Calculated properties

PBE+D3(BJ) run on niobium disulphide in P6_3/mmc, 2D sheet, 4-layer-thick film finished: density of states within about 0.2 eV of the Fermi level = 0.838 states/eV per atom
PBE+D3(BJ) run on Ta2PdSe6 in C2/m, sheet, 2 layers finished: mean distance to the nearest neighbour = 2.534 Å, height between the outermost atoms = 9.996 Å, mean spacing of the layers = 6.086 Å
HSE06@PBE run on (110)-oriented NaCl-type rubidium hydride surface, 8.4 Å slab finished: theoretical smallest direct gap = 3.540 eV [lab value: bulk RbH (Fm-3m): optical gap = 4.91 eV (at an unstated temperature, by optical transmission)]
PBE run on Cu3Al2 in C2/m, (001) surface, 4.2 Å film finished: work function = 4.31 eV
PBE run on GaInPAs in P-4m2, at a (001) biaxial strain of +1.5%, indices referred to the ordered structure's axes finished: theoretical widest gap near the Fermi level = 0.511 eV, theoretical gap between filled and empty levels = 0.511 eV
PBE+D3(BJ) run on Bi3SbTe6 in Cm, 2D sheet, 2-layer-thick film finished: cleavage energy = 0.45 J/m²
SCAN run on (110)-oriented PtZrSi surface in F-43m, 10.7 Å slab finished: ionization potential = 3.94 eV
rev-vdW-DF2 run on MoSeTe in Cm finished: mean spacing of the layers = 6.828 Å
LDA run on Cr2Ti3ZrN6 in P2/m, C_N (next to 4 Cr and 2 Ti), with 16.7% carbon finished: density of states within about 0.4 eV of the Fermi level = 0.531 states/eV per atom, spin polarisation near the Fermi level = 16.85 %, net spin moment of the cell = 3.337 μB, largest spin moment on one atom = 1.544 μB
PBE run on powellite (calcium molybdate) finished: theoretical band gap = 3.28 eV [lab value: band gap = 3.79 eV (tetragonal scheelite, powder, UV-vis diffuse reflectance)]
PBEsol run on Sn4Ni4AuAg in Pm (remark: doubtful: it includes the strain energy of another functional's geometry) finished: energy of formation = -0.22 eV per atom
PBE run on fluorite-type cobalt disilicide finished: density of states within about 0.2 eV of the Fermi level = 0.339 states/eV per atom, mean Fermi velocity = 7.525 10⁵ m/s
r2SCAN+rVV10 run on W3TaSe4Te4 in P3m1 finished: density of states within about 0.4 eV of the Fermi level = 0.207 states/eV per atom
PBEsol run on ZnCd2S3 in Cmc21 finished: highest zone-centre vibration of the computed cell = 316.0 cm⁻¹, energy of mixing from ZnS and CdS in the P63mc structure = 2.939 meV/atom
revPBE run on Co2Ta9S6 in P-62m finished: density of states within about 0.4 eV of the Fermi level = 0.518 states/eV per atom
PBE+D3(BJ) run on Janus PtSSe in P3m1, neutral Cu interstitial, 27-atom cell, from the pure elements finished: defect formation energy = 1.47 eV
PET-OMAD-S (machine-learned potential) run on (101)-oriented Cu6Sr2P5 surface in I4/mmm, 8.1 Å slab finished: surface energy = 0.88 J/m²
r2SCAN run on (001)-oriented rock-salt zirconium mononitride surface, 20.5 Å slab (remark: doubtful: it includes the strain energy of another functional's geometry) finished: surface energy = 1.51 J/m²
LDA run on Zn2SeTe in P3m1, neutral V_Te, 36 atoms per supercell, pure elements as reference (remark: doubtful: it includes the strain energy of another functional's geometry) finished: defect formation energy = 3.56 eV
PBE run on AlScN2 in P-4m2 finished: theoretical widest gap near the Fermi level = 2.187 eV, theoretical gap between filled and empty levels = 2.187 eV
PBEsol run on TaZr3C4 in R-3m, neutral Zr_Ta, supercell size: 32 atoms finished: density of states within about 0.4 eV of the Fermi level = 0.209 states/eV per atom
r2SCAN run on ScNi2Si2 in I4/mmm, (100) surface, 3.8 Å film finished: density of states within about 0.2 eV of the Fermi level = 0.668 states/eV per atom
PBE run on PdSeS in P21/c (remark: doubtful: it includes the strain energy of another functional's geometry) finished: energy of formation = -0.23 eV per atom
PET-OMat-S (machine-learned potential) run on Co2LaB2 in I4/mmm, neutral V_B, 25 atoms per supercell, pure elements as reference finished: defect formation energy = 2.00 eV